{"formula": "WO3", "sg": "Pm-3m", "xc": "GGA-PBE", "relative total energy (P1 phase taken as zero) [meV atom⁻¹]": -7.14}
{"formula": "NbTaW2", "sg": "Cmm2", "xc": "GGA-PBE", "DOS within ~0.2 eV of E_F [states/eV per atom]": 0.692, "average electron speed at the Fermi level [10⁵ m/s]": 5.613}
{"formula": "MgPbSSe", "sg": "#160", "xc": "rSCAN", "remark": "doubtful: it includes the strain energy of another functional's geometry", "ΔH_f [eV/atom]": -1.05}
{"formula": "Nb3MoO8", "sg": "#65", "xc": "r2SCAN meta-GGA", "remark": "doubtful: the cells may be in different spin or electronic states, so their differences needn't come from the stated change", "magnetization M [μB/atom]": 0.25}
{"formula": "ZrTiPd2Sn2", "sg": "#115", "case": "2 GPa", "xc": "PET-MAD-S 1.6 (machine-learned potential)", "remark": "without LO-TO splitting", "highest optical phonon frequency at Γ [cm-1]": 229}
{"formula": "BaCaF4", "sg": "#166", "xc": "GGA-PBEsol", "D_calc [g/cm^3]": 4.282, "avg. NN distance r_NN [Å]": 2.407, "a-axis length [Å]": 4.130, "c [Å]": 19.96, "avg. NN distance at the Ba site (8 neighbors) [Å]": 2.613}
{"formula": "K2NiAs2", "sg": "#63", "xc": "PET-OMat-S+D3(BJ) (machine-learned potential)", "mean atomic volume [Å^3/atom]": 25.0, "lab value": "volume = 26.32 Å³/atom (diffraction)"}
{"formula": "La2TiFeO6", "sg": "Fm-3m", "xc": "LAK", "magnetization M [μB/atom]": 0.40}
{"formula": "Mn2PdZn", "sg": "#123", "case": "-1.2% (001) biaxial strain", "xc": "GGA-PBE", "remark": "not the ground state", "mean atomic volume [Å^3/atom]": 14.6}
{"formula": "Ge3Si3N8", "sg": "#5", "case": "-1% uniaxial strain parallel to [001]", "xc": "DFT-LDA", "computed E_g^dir [eV]": 3.085}
{"formula": "Zn4SnSiO8", "sg": "I-4", "xc": "SevenNet-l3i5+D3(BJ) (machine-learned potential)", "G_H [GPa]": 30.36, "VRH-averaged elastic modulus E [GPa]": 83.33, "stiffness matrix element C11 [GPa]": 127.2, "stiffness matrix element C12 [GPa]": 98.89, "stiffness matrix element C13 [GPa]": 96.29, "stiffness matrix element C33 [GPa]": 143.6}
{"formula": "VAl3O6", "sg": "#146", "case": "+1% (0001) biaxial strain", "xc": "GGA-PBE", "a-axis length [Å]": 4.937, "c [Å]": 13.22, "D_calc [g/cm^3]": 4.069, "avg. NN distance r_NN [Å]": 1.898, "min. O–1NN distance [Å]": 1.869, "first-shell O bond distance (max.) [Å]": 2.085}